{"formula": "La-Au-Ga compound La3AuGa2", "sg": "No. 123", "case": "ε_biax = -1.5% in the (001) plane", "xc": "GGA-PBEsol", "density of states within about 0.2 eV of the Fermi level [states/eV per atom]": 0.915, "energy relative to the unstrained cell [meV/atom]": 2.226, "mean in-plane stress, positive in tension [GPa]": -0.633}
{"formula": "Pt2Mo-type Ni2V", "sg": "No. 71", "case": "ε_biax = -0.8% in the (010) plane", "xc": "MEAM (force field)", "remark": "doubtful: it relaxed to a cell whose proportions differ from the given one's by over 8%", "energy relative to the unstrained cell [meV/atom]": 2.538, "mean in-plane stress, positive in tension [GPa]": -4.251}
{"formula": "Ta-Ru compound Ta3Ru", "sg": "No. 63", "xc": "mBEEF", "formation energy [eV per atom]": -0.28}
{"formula": "hafnium niobium carbide HfNbC", "sg": "No. 160", "xc": "GGA-PBEsol", "remark": "without LO-TO splitting", "highest zone-center phonon [cm⁻¹]": 643}
{"formula": "Ta-Zr-Mn compound TaZrMn4", "sg": "No. 216", "case": "lattice parameters set to HfZrMn4 values", "xc": "rev-vdW-DF2+SOC", "magnetic moment [μB per atom]": 0.50}
{"formula": "scandium silicide Sc3Si2", "sg": "No. 127", "xc": "PET-OMat-S (machine-learned potential)", "volume [Å³ per atom]": 19.3}
{"formula": "tin lead silicide Sn2PbSi5", "sg": "No. 8", "xc": "LDA", "remark": "doubtful: it includes the strain energy of another functional's geometry", "formation energy [eV per atom]": 0.19}
{"formula": "indium aluminum arsenide InAl3As4", "sg": "No. 38", "xc": "HISS", "calculated band gap [eV]": 2.12}
{"formula": "magnesium aluminum titanium oxide MgAl2TiO6", "sg": "No. 146", "xc": "BEEF-vdW", "formation energy [eV per atom]": -3.01}
{"formula": "B5N2P2As", "sg": "No. 119", "case": "uniaxially strained by -2% along [001]", "xc": "TASK", "calculated band gap [eV]": 0.41}
{"formula": "Sn3GeO8", "sg": "No. 115", "case": "ε_biax = -1% in the (110) plane", "xc": "r²SCAN", "lattice constant a [Å]": 3.935, "lattice constant c [Å]": 9.847, "density [g/cm³]": 6.065, "mean distance to the nearest neighbour [Å]": 1.976, "shortest distance from Sn to its first shell of neighbours [Å]": 2.029, "longest distance from Sn to its first shell of neighbours [Å]": 2.088}
{"formula": "Ba3FeBi2O9", "sg": "P-3m1", "case": "+6.75% shear strain between [11-20] and [1-100]", "xc": "r²SCAN", "magnetic moment [μB per atom]": 0.30}
{"formula": "rock-salt GaN", "sg": "Fm-3m", "xc": "PET-OMAD-S (machine-learned potential)", "longitudinal speed of sound in a polycrystal [km/s]": 7.827, "transverse speed of sound in a polycrystal [km/s]": 4.573, "elastic Debye temperature [K]": 715.2, "lab value": "GaN (P63mc): transverse speed of sound 4.44 km/s (from the single-crystal elastic constants), Debye temperature 600 K (298 K); GaN (wurtzite, P63mc): longitudinal speed of sound 8 km/s"}
{"formula": "zirconium cobalt germanide ZrCoGe2", "sg": "No. 129", "xc": "MACE-MPA-0 (machine-learned potential)", "shear modulus (Hill average) [GPa]": 78.17, "Young's modulus (Hill average) [GPa]": 195.8, "elastic constant C11 [GPa]": 219.6, "elastic constant C12 [GPa]": 86.62, "elastic constant C13 [GPa]": 100.6, "elastic constant C33 [GPa]": 176.1}
{"formula": "W-Ru-Ir compound W2Ru3Ir3", "sg": "No. 187", "xc": "GGA-PBEsol", "formation energy [eV per atom]": -0.28}
{"formula": "lithium lanthanum telluride LiLaTe2", "sg": "No. 166", "xc": "LDA (VWN)", "electron effective mass [electron masses]": 0.44}